DFT results

Formula  Symmetry  Case  Theory  Remark  Result  lab value
ordered Sr₀.₅Ba₀.₅ZrO₃  P4/mmm  +0.75% [100] uniaxial strain  SCAN  -  calculated band gap 3.75 eV  -
Ti4C3  R-3m  -1.5% biaxial strain in the (10-10) plane  PET-OMAD-S (machine-learned potential)  -  strain energy 3.357 meV per atom; half-trace of the in-plane stress tensor (compression negative) -2.926 GPa  -
ordered W₀.₅Mo₀.₅S₃  Amm2  under biaxial strain of +4.5% in the (001) plane, other dimensions fixed  GFN1-xTB (tight binding)  doubtful: it relaxed to a cell whose proportions differ from the given one's by over 8%  near-Fermi-level density of states (DOS, window half-width ≈ 0.2 eV) 0.169 states/eV per atom; strain energy 59.91 meV per atom; half-trace of the in-plane stress tensor (compression negative) 8.483 GPa  -
anatase O₂Ti  -  +2% uniaxial deformation along [110], cell otherwise fixed  GW (G0W0 from PBEsol)  -  calculated band gap 3.61 eV  unstrained O2Ti (anatase, I41/amd): band gap = 3.2 eV
As₂Cl₂NbY  P-6m2  using the BiNbAs₂Cl₂ cell parameters  optB88-vdW  -  near-Fermi-level density of states (DOS, window half-width ≈ 0.2 eV) 0.765 states/eV per atom  -
ThCrSe₃ (thorium chromium selenide)  Cmcm  -  GGA-PBEsol  -  magnetic moment per atom 0.68 μ_B/atom  -
Pb₂NiMoO₆ (lead nickel molybdenum oxide)  Fm-3m  -  GGA-PBEsol  -  ρ 9.100 g cm⁻³; mean nearest-neighbour (NN) spacing 2.099 Å; a 7.859 Å; mean bond length between the Pb site and its 12 nearest neighbours 2.779 Å  -
AlTaO4  Pc  -  r2SCAN meta-GGA  -  E_f -3.17 eV atom⁻¹  -
ordered AlP₀.₅As₀.₂₅Sb₀.₂₅  R3m  -  MACE-MPA-0+D3(BJ) (machine-learned potential)  without LO-TO splitting  maximum zone-center phonon frequency (no LO-TO splitting) 459 cm-1  -
ScIn₂GaO₆ (scandium indium gallium oxide)  R3  -  GGA-PBEsol  -  hole effective mass (harmonic mean over directions) 1.972 m_0  -
Nb₂SnO₆ (niobium tin oxide)  P-3m1  -  r2SCAN meta-GGA  -  cell volume per atom 11.4 A^3/atom  Nb2SnO6 (C2/c): volume = 12.87 Å³/atom (diffraction)
MoSTe  -  two-dimensional crystal, -2% in-plane biaxial strain  r2SCAN meta-GGA  doubtful  electron affinity (EA) 3.27 eV  -
InGaO₃ (indium gallium oxide)  R32  -  MACE-MPA-0 (machine-learned potential)  -  cell volume per atom 11.6 A^3/atom  InGaO3 (P63/mmc): volume = 11.42 Å³/atom (diffraction)
chalcopyrite CuInS2  I-42d  -  r2SCAN+D3(BJ)  -  calculated band gap 0.39 eV  band gap = 1.5 eV (chalcopyrite)
ordered Cd₀.₄Zn₀.₆S₀.₆Se₀.₄  R3m  -  r2SCAN meta-GGA  doubtful: it includes the strain energy of another functional's geometry  E_f -0.83 eV atom⁻¹  -
ordered W₀.₇₅Mo₀.₂₅O₃  P4  -2% [001] uniaxial strain  SevenNet-l3i5 (machine-learned potential)  -  cell volume per atom 14.2 A^3/atom  -
Ta₂NbC₃ (tantalum niobium carbide)  C2/m  -  PET-OMat-S (machine-learned potential)  -  cell volume per atom 11.3 A^3/atom  -
Mg7Ta  Fm-3m  +2% uniaxial strain along [001]  MACE-MPA-0 (machine-learned potential)  -  strain energy 0.766 meV per atom; axial stress under uniaxial loading (tensile positive) 0.613 GPa  -
Pd-Pb-Ga compound Pd₅PbGa  R3m  -  SevenNet-l3i5 (machine-learned potential)  -  E_f -0.32 eV atom⁻¹  -
GeCO4  C2  at 5 GPa  HSE06 hybrid DFT  -  calculated smallest valence-to-conduction band gap at the same k-point 4.985 eV  -
Cs-Bi compound Cs₃Bi₂  C2/c  -  r2SCAN meta-GGA  -  near-Fermi-level density of states (DOS, window half-width ≈ 0.2 eV) 1.179 states/eV per atom  -
Pb₂S₄Se₂Ti  P-3m1  -  PBE+D3(BJ)  -  ρ 6.161 g cm⁻³; mean nearest-neighbour (NN) spacing 2.652 Å; a 3.676 Å; mean bond length between the Pb site and its 6 nearest neighbours 2.817 Å  -
CaGeH₂O₄  I-42d  -  GGA-PBEsol  -  E_f -1.95 eV atom⁻¹  -
ReNi2Si  Fm-3m  -  GGA-PBEsol  without LO-TO splitting  maximum zone-center phonon frequency (no LO-TO splitting) 244 cm-1  -